Computed values

| compound | symmetry | system | method | remark | result | experiment |
|---|---|---|---|---|---|---|
| S (sulfur) | P3221, #154 | - | rVV10 | doubtful: it relaxed to a cell whose proportions differ from the given one's by over 8% | volume per atom 23.9 Å3/atom | S (Fddd): volume = 26.15 Å³/atom (293 K, diffraction) |
| MgCd2S2Se | Imm2, #44 | pressure: 3 GPa | HSE06 | - | longest center-to-vertex distance in the Cd coordination polyhedron 2.599 Å; volumetric strain -4.735 % | - |
| AgIn2PS2 | I-4m2, #119 | - | r2SCAN | - | formation enthalpy -0.50 eV/atom | - |
| CaMg3La2 | P4/mmm | - | PBEsol | - | lowest zone-centre optic mode frequency (negative when imaginary) 71.55 1/cm; phonon resistivity ρph perpendicular to c at T = 300 K 67.63 μΩ cm; phonon contribution to the c-axis resistivity at 300 K 55.78 μΩ cm; electron-phonon coupling strength λ 0.420; mean free path le of conduction electrons at 300 K 4.046 nm | - |
| Ba2LuPO6 | Fm-3m, #225 | -0.8% equibiaxial strain in (001) | PET-MAD-S 1.6 (machine-learned potential) | - | volume per atom 12.4 Å3/atom | - |
| Al5NP3As | R3m, #160 | at the lattice parameters of Ga5NP3As | optB88-vdW | doubtful: the gap is so narrow that the bands may be crossed or inverted | computed minimum vertical band gap 0.076 eV | - |
| TiS | P63/mmc | -3.6% uniaxial strain along [1-100] | HSE06 | - | computed band gap Eg 0.00 eV | - |
| Sc2Ti4C3 | C2/m | on the lattice of Zr4Sc2C3 | PBEsol | without LO-TO splitting | highest Γ-point phonon frequency 539 1/cm | - |
| MnFe3 | Pm-3m, #221 | - | r2SCAN | doubtful | average DOS within approximately ±0.4 eV of the Fermi level 1.521 states/eV per atom; VRH shear modulus G 165.6 GPa; Hill Young's modulus EH 422.8 GPa; frequency of the highest optical mode at Γ in the computed cell 200.9 1/cm; mixing energy relative to Fe and Mn in the Fm-3m structure -29.03 meV/atom; isotropic Poisson ratio (VRH) 0.277 | - |
| V3S2 | I4/mmm, #139 | pressure: 3 GPa | PBEsol+DMFT | - | max. long-lived d moment (PM state) 0.174 μB; largest instantaneous d-shell magnetic moment 1.837 μB; mass enhancement m*/m 1.260 | - |
| MoP (molybdenum phosphide) | P-6m2, #187 | applied [11-20]–[0001] shear of +3.6% | HSE06 | without LO-TO splitting | highest Γ-point phonon frequency 454 1/cm | unstrained MoP (P-6m2): highest zone-centre phonon = 409 cm⁻¹ (single crystal, Raman at room temperature) |
| PbO (lead(II) oxide) | I4/m, #87 | - | HISS | - | computed band gap Eg 2.61 eV | PbO (P4/nmm): band gap = 1.94 eV (300 K, optical absorption) |
| Ta3Ru | Pm-3n, #223 | - | r2SCAN+SOC | - | volume per atom 16.9 Å3/atom | - |
| Y3BiO2S4 | Cm, #8 | - | PBEsol | - | transverse sound velocity vt of the polycrystalline aggregate 2.683 km s⁻¹; θD from the mean sound velocity 332.8 K | - |
| InB3Sb2As2 | R3m | - | r2SCAN | - | density 5.806 g/cm^3; average distance from each atom to its closest neighbor 2.204 Å; lattice constant a 3.762 Å; length of lattice vector c 37.85 Å; mean distance between the boron site and the 4 closest atoms 2.249 Å | - |
| Rh2ZnAl | Fm-3m, #225 | uniaxial [001] strain of +2%, laterally clamped | HISS | without LO-TO splitting | highest Γ-point phonon frequency 296 1/cm | - |